{"compound": "GaB₂F₇", "space_group": "P1, No. 1", "method": "r2SCAN+D4", "volume [Å³ per atom]": 13.9}
{"compound": "NaCuZnTe₂", "space_group": "I4̄m2, No. 119", "method": "r2SCAN, of the electrons alone, at long wavelengths", "birefringence": 0.109, "refractive index": 2.738}
{"compound": "CaY₂Se₄", "space_group": "P2/m, No. 10", "measured": "CaY2Se4 (Yb3Se4 type): density = 4.47 g/cm³ (X-ray)", "method": "r2SCAN+rVV10", "density [g/cm³]": 4.53, "energy above competing phases [meV/atom]": 17, "cohesive energy [eV/atom]": 5.32}
{"compound": "RbW4S8", "space_group": "P-6m2", "method": "r2SCAN+rVV10", "density [g/cm³]": 5.91, "energy above competing phases [meV/atom]": 39, "cohesive energy [eV/atom]": 5.45, "states at Fermi level [per eV per atom]": 0.27}
{"compound": "Ca3Ga2N4", "space_group": "Pnnm", "measured": "Ca3Ga2N4 (α, C2/c): density = 4.211 g/cm³ (monoclinic, X-ray density)", "method": "r2SCAN", "density [g/cm³]": 4.21, "cohesive energy [eV/atom]": 4.38}
{"compound": "RbBi", "space_group": "Pmma, No. 51", "method": "r2SCAN", "width of the hyperbolic range of photon energy [eV]": 0.00, "chroma C*": 4, "lightness L*": 72, "redness a*": -3, "yellowness b*": -2, "least plasma energy over polarisations [eV]": 1.58}
{"compound": "YNi", "space_group": "Cmcm, No. 63", "method": "PBE", "net moment [μB per atom]": 0.00}
{"compound": "ZrSeS", "space_group": "P3m1, No. 156", "method": "r2SCAN+rVV10", "density [g/cm³]": 4.62, "energy above competing phases [meV/atom]": 0, "cohesive energy [eV/atom]": 5.60}
{"compound": "K₂O₂", "space_group": "Immm, No. 71", "measured": "K2O2 (Cmce): volume = 19.10 Å³/atom (diffraction)", "method": "r2SCAN+rVV10", "volume [Å³ per atom]": 18.5}
{"compound": "LiPb3", "space_group": "Pm-3m", "method": "r2SCAN", "net moment [μB per atom]": 0.00}
{"compound": "Ca(ClO2)2", "space_group": "P-1", "measured": "Ca(ClO2)2 (phase not stated): formation enthalpy = -1.004 eV/atom (298 K)", "method": "r2SCAN+rVV10", "energy of formation [eV per atom]": -0.95}
{"compound": "LiAuSe", "space_group": "Cmme", "method": "r2SCAN", "electronic permittivity": 6.31}
{"compound": "RhBi2", "space_group": "C2/m", "measured": "RhBi2 (α, P21/c): density = 11.94 g/cm³ (X-ray)", "method": "r2SCAN+rVV10", "density [g/cm³]": 11.49, "cohesive energy [eV/atom]": 3.78, "states at Fermi level [per eV per atom]": 0.434}
{"compound": "YRuGe", "space_group": "P4/nmm, No. 129", "method": "r2SCAN", "energy of formation [eV per atom]": -0.76}
{"compound": "Ni4Bi13I6", "space_group": "P2/m", "method": "r2SCAN+rVV10", "density [g/cm³]": 8.08, "energy above competing phases [meV/atom]": 27, "cohesive energy [eV/atom]": 2.83, "states at Fermi level [per eV per atom]": 0.25}
{"compound": "K2UTiO6", "space_group": "C2/m", "method": "r2SCAN", "static permittivity": 31.6}